spinel ZnGa2O4 in Fd-3m, N substituting for O, 6.25% N
functional: PBE
a: 8.475 Å
mean dopant-site bond length (CN = 4): 2.007 Å
volume change per atom: 0.391 %

rhombohedral bismuth telluride
functional: r2SCAN+D3(BJ)
a: 4.394 Å
unit cell dimension c: 31.34 Å
volumetric mass density: 7.612 g/cm³
mean NN distance: 3.100 Å
average interlayer spacing: 10.45 Å
experiment: a = 4.383, c = 30.487 Å (293 K, maximum-melting composition, slightly Bi-rich), density 7.642 g/cm³ (tellurobismuthite)

CuAlCr$_{4}$S$_{8}$ in I$\bar{4}$m2, cadmium substitutional on chromium (Cd$_{\mathrm{Cr}}$), 1 in 8
functional: PBE
a: 7.102 Å
unit cell dimension c: 10.03 Å
mean dopant-site bond length (CN = 6): 2.620 Å
volume change per atom: 2.271 %

Ti$_{4}$H$_{5}$ in P$\bar{4}$2m
functional: PBE
a: 4.237 Å
unit cell dimension c: 4.551 Å

fcc Ir in Fm-3m
functional: PBEsol
a: 3.833 Å
volumetric mass density: 22.67 g/cm³
mean NN distance: 2.710 Å
mean separation ⟨d⟩ between iridium and its 12 closest neighbors: 2.710 Å
experiment: a = 3.839 Å (fcc, synthetic), density 22.42 g/cm³ (fcc, 293 K)

Cd$_{3}$S$_{2}$Se in Imm2
functional: r2SCAN
a: 4.220 Å
b: 12.66 Å
unit cell dimension c: 5.963 Å

ordered Ge$_{2.5}$Si$_{1.5}$C in Cm, antimony substitutional on germanium (Sb$_{\mathrm{Ge}}$) (site 1 of 5), 10% Sb
functional: r2SCAN
a: 19.17 Å
b: 3.718 Å
unit cell dimension c: 5.079 Å
mean dopant-site bond length (CN = 4): 2.590 Å
volume change per atom: 2.710 %

FePt, (110) film, about 8 Å thick
functional: PBEsol
a: 3.717 Å
b: 3.798 Å
mean NN distance: 2.609 Å
height difference Δz between the highest and lowest atoms: 5.635 Å

TaSi$_{3}$C$_{4}$ in P3m1
functional: r2SCAN
a: 3.138 Å
unit cell dimension c: 21.14 Å

Ta$_{3}$Al$_{5}$ in P4/mmm, zinc substitutional on aluminum (Zn$_{\mathrm{Al}}$) (next to 8 Al and 4 Ta), 1 in 20
functional: PBEsol
a: 3.936 Å
unit cell dimension c: 8.257 Å
mean dopant-site bond length (CN = 12): 2.828 Å
volume change per atom: -0.272 %

ordered InCl$_{0.5}$I$_{0.5}$ in C2/m
functional: PBEsol
a: 15.23 Å
b: 4.492 Å
unit cell dimension c: 9.030 Å
volumetric mass density: 5.170 g/cm³
mean NN distance: 3.009 Å
angle β between the conventional lattice vectors a and c: 125.4 °

InGaAsSb in P3m1, tin substitutional on indium (Sn$_{\mathrm{In}}$), 25% Sn
functional: PBE
a: 4.414 Å
unit cell dimension c: 7.182 Å
mean dopant-site bond length (CN = 4): 2.789 Å
volume change per atom: 1.464 %

Sc$_{6}$CdIn in P$\bar{6}$m2
functional: PBEsol
a: 6.328 Å
unit cell dimension c: 5.122 Å

Ta3AlC2 in P63/mmc, Zr substituting for Ta (3-fold site), 5.56% Zr
functional: r2SCAN
a: 3.105 Å
unit cell dimension c: 19.20 Å
mean dopant-site bond length (CN = 3): 2.270 Å
volume change per atom: 0.902 %

NaAgSn in P6$_{3}$/mmc, indium substitutional on tin (In$_{\mathrm{Sn}}$), 1 in 12
functional: PBE
a: 4.996 Å
unit cell dimension c: 6.390 Å
mean dopant-site bond length (CN = 11): 3.175 Å
volume change per atom: -0.157 %

InGa$_{2}$AlAs$_{4}$ in Pm, selenium substitutional on arsenic (Se$_{\mathrm{As}}$) (next to 1 Al, 1 Ga and 2 In), 6.25% Se
functional: PBEsol
a: 7.102 Å
b: 4.086 Å
unit cell dimension c: 7.100 Å
mean dopant-site bond length (CN = 4): 2.609 Å
volume change per atom: 1.066 %

HfWCN in P3m1
functional: r2SCAN
a: 2.987 Å
unit cell dimension c: 5.789 Å

ordered In$_{0.625}$Al$_{0.375}$N in P3m1, mercury substitutional on indium (Hg$_{\mathrm{In}}$) (site 1 of 5), 1 in 15
functional: PBE
a: 3.392 Å
unit cell dimension c: 22.48 Å
mean dopant-site bond length (CN = 4): 2.273 Å
volume change per atom: 0.211 %

Mn3As2 in C2/m
functional: PBEsol
a: 12.34 Å
b: 3.473 Å
unit cell dimension c: 8.214 Å
volumetric mass density: 7.857 g/cm³
mean NN distance: 2.412 Å
angle β between the conventional lattice vectors a and c: 130.9 °
experiment: a = 13.167, b = 3.681, c = 8.988 Å (monoclinic, room-temperature stable, 250 K, neutron powder diffraction, on the paper's own axes)

ordered Sc$_{0.75}$In$_{0.25}$N in R$\bar{3}$m, carbon substitutional on nitrogen (C$_{\mathrm{N}}$) (next to 3 In and 3 Sc), 1 in 16
functional: PBEsol
a: 3.209 Å
unit cell dimension c: 31.10 Å
mean dopant-site bond length (CN = 6): 2.264 Å
volume change per atom: 0.679 %

ordered Zr$_{0.5}$Ti$_{0.5}$O$_{2}$ in Cmmm
functional: LDA
a: 6.593 Å
b: 6.654 Å
unit cell dimension c: 3.089 Å
volumetric mass density: 4.977 g/cm³
mean NN distance: 1.970 Å
mean separation ⟨d⟩ between titanium and its 6 closest neighbors: 1.964 Å
experiment: Zr0.5Ti0.5O2 (orthorhombic, Pbcn): density 5.15 g/cm³ (theoretical density from unit cell)

CdHgI4 in P-4m2, Te substituting for I (next to 2 Cd), 12.5% Te
functional: PBE+D3(BJ)
a: 4.384 Å
unit cell dimension c: 12.30 Å
mean dopant-site bond length (CN = 2): 2.780 Å
volume change per atom: -2.203 %

Bi$_{5}$SbSeTe$_{8}$, atomically thin sheet
functional: PBEsol
a: 4.298 Å
b: 11.40 Å
height difference Δz between the highest and lowest atoms: 7.478 Å

Sr$_{3}$VRuO$_{7}$ in I4mm
functional: PBE
a: 3.929 Å
unit cell dimension c: 20.21 Å